Simulation summary

Compound & Space group & Case & measured & Theory & Remark & Highest phonon wavenumber at q = 0 (without LO–TO splitting) [cm^-1] \\
\hline
MoZrO$_5$ & I4mm, No. 107 & - & - & CHGNet 0.3.0 (machine-learned potential) & without LO-TO splitting & 898 \\
anti-CdCl2-type Cs$_2$O & - & - & - & PBEsol & without LO-TO splitting & 289 \\
zinc-blende AlN & - & cell parameters taken from GaN & AlN (F-43m): highest zone-centre phonon = 646 cm⁻¹ (film, infrared spectroscopic ellipsometry) & SevenNet-l3i5+D3(BJ) (machine-learned potential) & without LO-TO splitting & 558 \\
GaAuTe$_2$ & R3m, No. 160 & - & - & PBE & without LO-TO splitting & 195 \\
IrRuGeSi & P4mm, No. 99 & (001)-plane biaxial strain: +1% & - & SevenNet-l3i5 (machine-learned potential) & without LO-TO splitting & 329 \\
ordered Mg$_{0.5}$Zn$_{0.5}$O & P-3m1, No. 164 & uniaxially strained by +1.2% along [11-20] & - & r2SCAN & without LO-TO splitting & 662 \\
atokite (SnPd$_3$) & - & - & - & r2SCAN & without LO-TO splitting & 198 \\
Mo$_2$Zr$_4$ON & P-3m1, No. 164 & - & - & PET-MAD-S 1.6 (machine-learned potential) & without LO-TO splitting & 448 \\
TaGe & F-43m, No. 216 & - & - & PBEsol & without LO-TO splitting & 244 \\
ordered In$_{0.25}$Ga$_{0.75}$Se$_{0.75}$S$_{0.25}$ & P3m1, No. 156 & - & - & PBE+D3(BJ) & without LO-TO splitting & 300 \\
ordered Ge$_{0.375}$Si$_{0.625}$ & Amm2, No. 38 & uniaxially strained by -1.6% along [010] & - & SevenNet-l3i5 (machine-learned potential) & without LO-TO splitting & 438 \\
GaP & - & - & highest zone-centre phonon = 366 cm⁻¹ (300 K, infrared reflectivity) & PBE+D3(BJ) & without LO-TO splitting & 357 \\
Nb$_3$HfSi$_4$ & Pmm2, No. 25 & - & - & PET-OMAD-S (machine-learned potential) & without LO-TO splitting & 422 \\
cubic SnK$_2$Br$_6$ & Fm-3m, No. 225 & -1.5% (110) biaxial strain, out-of-plane dimension fixed & - & PBE & without LO-TO splitting & 206 \\
Zr$_2$Ag & I4/mmm, No. 139 & cell parameters taken from CuZr$_2$ & - & PET-OMat-S (machine-learned potential) & without LO-TO splitting & 233 \\
ordered In$_{0.25}$Ga$_{0.75}$P & R3m, No. 160 & (0001)-plane biaxial strain: -3% & - & PBEsol & without LO-TO splitting & 392 \\
InSe & - & 2D sheet & - & CHGNet 0.3.0 (machine-learned potential) & without LO-TO splitting & 166 \\
In$_2$Zn$_3$S$_6$ & P3m1, No. 156 & (0001)-plane biaxial strain: +1.2% & - & PBE+D3(BJ) & without LO-TO splitting & 382 \\
InSc$_2$YN$_4$ & I4/mmm, No. 139 & uniaxial ε_[100] = +2.25%, ε$_⊥$ = 0 & - & PET-MAD-S 1.6 (machine-learned potential) & without LO-TO splitting & 535 \\
NbKH$_3$ & Pm-3m, No. 221 & (111)-plane biaxial strain: -2% & - & PBE & without LO-TO splitting & 1383 \\
ZrGeO4 & P-4m2 & - & ZrGeO4 (I41/a): highest zone-centre phonon = 802 cm⁻¹ (powder, Raman spectroscopy) & SevenNet-0 (machine-learned potential) & without LO-TO splitting & 674 \\
SiC & P-6m2, No. 187 & uniaxially strained by +1% along [1-100] & unstrained SiC (3C (zinc blende), F-43m): highest zone-centre phonon = 797.5 cm⁻¹ (292 K, FTIR reflectance) & GFN1-xTB (tight binding) & without LO-TO splitting & 876 \\
ordered Cd$_{0.25}$Hg$_{0.25}$Zn$_{0.5}$S & P3m1, No. 156 & - & - & SevenNet-l3i5+D3(BJ) (machine-learned potential) & without LO-TO splitting & 329 \\
Hf$_5$SiN$_8$ & F-43m, No. 216 & - & - & SevenNet-0+D3(BJ) (machine-learned potential) & without LO-TO splitting & 826 \\